Computed values

We ran revPBE on RuGa2 (Fddd) and found that its heat of formation is -0.4 eV/atom. Experimentally, it has a formation enthalpy of -123 kJ/mol (give or take 0.017, by direct synthesis calorimetry).
We ran r2SCAN-L on orthorhombic I<sub>3</sub>PbTl (Cmcm) and found that its heat of formation is -0.8 eV/atom.
When Rh (Fm-3m) is calculated with vdW-DF3-opt2, the bulk modulus K is 277 GPa. Experiment gives it a bulk modulus of 282 GPa (298 K).
When C14 HfMn<sub>2</sub> (P6<sub>3</sub>/mmc) is calculated with revTPSS, the heat of formation is -0.3 eV/atom. Measurements on it find a formation enthalpy of -61 kJ/mol (give or take 0.021, by direct synthesis calorimetry).
When orthorhombic Nb<sub>2</sub>NiO<sub>6</sub> (Pbcn) is calculated with MS2, the unit-cell parameter a is 14.034 Å, the unit-cell edge length b is 5.679 Å and the lattice constant c is 5.005 Å. Measurements on it find a = 14.023, b = 5.677, c = 5.018 Å (columbite, orthorhombic, 300 K, Pbcn setting, powder XRD, on the paper's own axes).
We ran r2SCAN+rVV10 on monoclinic K<sub>2</sub>O<sub>5</sub>Si<sub>2</sub> (Cc) and found that its cohesive energy is 5.63 eV/atom.
We ran r2SCANh on LBO (LiB3O5) (Pna21) and found that its unit-cell parameter a is 8.364 Å, its unit-cell edge length b is 7.330 Å and its lattice constant c is 5.176 Å. When LiB3O5 (Pna21) is measured, a = 8.444, b = 7.378, c = 5.142 Å (293 K, diffraction, on the paper's own axes).
We ran rVV10 on tetragonal In<sub>3</sub>Ru (P4<sub>2</sub>/mnm) and found that its V/N is 24 Å³/atom.
We ran SCAN on orthorhombic LuPrSe<sub>3</sub> (Cmcm) and found that its heat of formation is -2.1 eV/atom.
We ran r2SCAN with independent particles and HSE06's gap on alpha-Al<sub>2</sub>O<sub>3</sub> (on the r2SCAN structure) and found that its high-frequency relative permittivity is 2.92. Experimentally, it has an electronic permittivity of 3.1 (single crystal, 300 K).
When cubic IrSn<sub>2</sub> (Fm-3m) is calculated with HSE, the heat of formation is -0.4 eV/atom.
We ran vdW-DF3-opt2 on cubic Li<sub>2</sub>O (Fm-3m) and found that its heat of formation is -2.0 eV/atom. In experiments on it, the formation enthalpy is -596 kJ/mol (298 K).
When chalcopyrite CuGaS2 (I-42d) is calculated with revPBE+D3 (remark: the highest polar mode's), the transverse optical phonon frequency at the Γ point is 371 cm-1.
We ran rev-vdW-DF2 on roquesite (CuInS<sub>2</sub>) and found that its unit-cell parameter a is 5.544 Å and its lattice constant c is 11.177 Å. Measurements on it find a = 5.528, c = 11.08 Å (chalcopyrite, 298 K).
When zircon-type HoO<sub>4</sub>P is calculated with GGA-PBE, the shear modulus (isotropic average) is 63.4 GPa, the polycrystalline Young's modulus E is 165 GPa, the polycrystalline Poisson's ratio ν is 0.301, the elastic stiffness constant C<sub>11</sub> is 251 GPa, the elastic stiffness constant C<sub>12</sub> is 27.9 GPa and the elastic stiffness constant C<sub>13</sub> is 94.5 GPa. In experiments on HoO4P (I41/amd), the Young's modulus is 170 GPa (polycrystal, 98% dense) and the Poisson's ratio is 0.299 (polycrystal, 98% dense).
When diamond (C) is calculated with LAK, the V/N is 6 Å³/atom. In experiments on it, the volume is 5.67 Å³/atom (diffraction).
When NbRh3 (Pm-3m) is calculated with r2SCAN+rVV10, the shear modulus (isotropic average) is 164 GPa, the polycrystalline Young's modulus E is 413 GPa, the polycrystalline Poisson's ratio ν is 0.257, the elastic stiffness constant C<sub>11</sub> is 445 GPa, the elastic stiffness constant C<sub>12</sub> is 202 GPa and the elastic stiffness constant C<sub>13</sub> is 202 GPa.
We ran r2SCAN-L on D022 Al<sub>3</sub>Ti and found that its heat of formation is -0.4 eV/atom. Experiment gives it a formation enthalpy of -0.36861 eV/atom (298 K).
When rhombohedral AlNdO<sub>3</sub> (R-3c) is calculated with HSE (remark: 4f levels left out), the calculated E<sub>gap</sub> is 5.8 eV.
We ran r2SCAN, with PBEsol+U's ε∞ on cubic perovskite CoF<sub>3</sub>K and found that its low-frequency dielectric constant is 7. Experimentally, it has a static permittivity of 7.01 (infrared reflectivity fit).
We ran optB86b-vdW on wurtzite CuH and found that its shear modulus (isotropic average) is 33.0 GPa, its polycrystalline Young's modulus E is 90.1 GPa, its polycrystalline Poisson's ratio ν is 0.367, its elastic stiffness constant C<sub>11</sub> is 157 GPa, its elastic stiffness constant C<sub>12</sub> is 92.7 GPa and its elastic stiffness constant C<sub>13</sub> is 89.9 GPa.
When B1 LaP is calculated with r2SCANh, the unit-cell parameter a is 6.074 Å. Measurements on it find a = 6.01 Å (rock-salt).
When spinel Cr<sub>2</sub>MnS<sub>4</sub> (Fd-3m) is calculated with optB88-vdW, the longitudinal wave velocity v<sub>l</sub> is 5.83 km/s, the transverse acoustic velocity is 3.04 km/s and the Debye temperature θ<sub>D</sub> is 384 K.
When Al<sub>2</sub>CuO<sub>4</sub> spinel is calculated with r²SCAN, the heat of formation is -2.5 eV/atom. Experimentally, it has a formation enthalpy of -1824 kJ/mol (powder, DSC of the reaction with CO).